Simulation summary

| compound | space group | case | theory | remark | result | experiment |
|---|---|---|---|---|---|---|
| trigonal Ba3Zr2TaO9 (barium zirconium tantalum oxide) | P-3m1, #164 | chlorine atom occupying an oxygen lattice site (ClO) (next to 2 Zr), on 1 of 18 sublattice sites | r2SCAN+rVV10 | - | density of states N(E) averaged over approximately EF ± 0.4 eV 0.215 states/eV per atom | - |
| trigonal Hf5NbC3 (hafnium niobium carbide) | P31m, #157 | - | DFT-PBEsol | - | B0 150 GPa | - |
| rhombohedral intermetallic Y4Zn3In | R-3m, #166 | lead atom occupying an indium lattice site (PbIn), on 1 of 4 sublattice sites | BEEF-vdW | - | density of states N(E) averaged over approximately EF ± 0.4 eV 0.800 states/eV per atom | - |
| cubic Zr2Co6B (zirconium cobalt boride) | Fm-3m, #225 | - | r2SCAN+rVV10 | - | density of states N(E) averaged over approximately EF ± 0.4 eV 0.392 states/eV per atom; spin polarisation of the electronic states near the Fermi level -54.23 %; maximum local spin moment 0.723 μ_B | - |
| BaTiO3 | P21/m | - | PBEsol+DMFT | - | maximum dynamically screened moment of a d shell in the paramagnetic state 0.042 μ_B; largest instantaneous d-electron local moment 1.210 μ_B | - |
| trigonal ordered Ta0.75Nb1.25C | P3m1, #156 | scandium atom occupying a tantalum lattice site (ScTa) (site 1 of 3), on 1 of 12 sublattice sites | DFT-r2SCAN | - | density of states N(E) averaged over approximately EF ± 0.4 eV 0.381 states/eV per atom | - |
| Ti2V2W3 | R-3m | - | DFT-HSE06 | doubtful: it includes the strain energy of another functional's geometry | enthalpy of formation 0.00 eV atom⁻¹ | - |
| V3Mo | - | (100) film, about 9 Å thick ({100} on the underlying cubic axes), with Nb for the outermost V | HISS | - | work function Φ 4.22 eV | - |
| orthorhombic GeSi8C | Imm2, #44 | - | DFT-r2SCAN | - | density of states N(E) averaged over approximately EF ± 0.4 eV 0.043 states/eV per atom | - |
| tetragonal AuKSeS | I4/m, #87 | - | DFT-r2SCAN | - | enthalpy of formation -0.71 eV atom⁻¹ | - |
| Ta2MoGa | P4/mmm | - | DFT-PBEsol | - | lowest optical-branch frequency at the BZ center (negative for an imaginary mode) 109.4 cm-1 | - |
| monoclinic ordered CdS0.5Se0.125Te0.375 | Pm, #6 | oxygen atom occupying a sulfur lattice site (OS) (site 2 of 4), on 1 of 8 sublattice sites | DFT-PBEsol | - | ΔE_sub -0.10 eV | - |
| HfVSe4 | P21/m | - | HSE06+D3(BJ) | doubtful: the cells may be in different spin or electronic states, so their differences needn't come from the stated change | spin polarisation of the electronic states near the Fermi level 47.32 %; maximum local spin moment 1.587 μ_B | - |
| B2 VRu | Pm-3m | Mo substituting for Ru, 1 in 16 | HSE03 | - | density of states N(E) averaged over approximately EF ± 0.4 eV 0.906 states/eV per atom | - |
| cubic intermetallic BaMnAl3 | Pm-3m, #221 | lanthanum atom occupying a barium lattice site (LaBa), on 1 of 8 sublattice sites | DFT (LDA) | doubtful | density of states N(E) averaged over approximately EF ± 0.4 eV 0.431 states/eV per atom | - |
| rhombohedral ordered Mg0.125Zn0.875O | R3m, #160 | neutral missing oxygen atom (VO) (site 4 of 8), 48-atom supercell, referenced to the pure elements | DFT-PBEsol | - | energy of formation 3.77 eV | - |
| alpha-AlTi3C2 | - | germanium atom occupying a carbon lattice site (GeC), on 1 of 16 sublattice sites | optB88-vdW | doubtful: it includes the strain energy of another functional's geometry | ΔE_sub 3.88 eV | - |
| LiCu2Si | Fm-3m | (110) surface, 4.0 Å film | DFT-r2SCAN | - | surface energy γ 0.87 J/m2 | - |
| chalcopyrite AlAgS2 | - | platinum atom occupying an aluminum lattice site (PtAl), on 1 of 10 sublattice sites | DFT-r2SCAN | - | a-axis lattice constant 5.722 angstrom; c 10.41 angstrom; avg. dopant–NN distance (4 neighbors) 2.352 angstrom; change in cell volume per atom 0.386 % | - |
| rhombohedral TaSe2H | R3m, #160 | atomically thin sheet, 3 layers thick | HSE06+D3 | doubtful | IP 6.08 eV | - |
| tetragonal intermetallic Hf6FeNi | I4/mmm, #139 | (100) surface, 6.7 Å thin film | DFT-PBEsol | - | density of states N(E) averaged over approximately EF ± 0.2 eV 1.118 states/eV per atom | - |
| face-centered cubic Pd | - | - | DFT-PBEsol | - | atomic volume 14.6 Å³/atom | volume = 14.75 Å³/atom (diffraction) |
| chalcopyrite CuBS2 | - | indium atom occupying a boron lattice site (InB), on 1 of 8 sublattice sites | PET-OMat-S (machine-learned potential) | - | ΔE_sub 0.57 eV | - |
| tetragonal intermetallic AgCu2 | I4/mmm, #139 | (110) surface, 9.6 Å thin film | DFT-HSE06 | doubtful: it includes the strain energy of another functional's geometry | surface energy γ 1.04 J/m2 | - |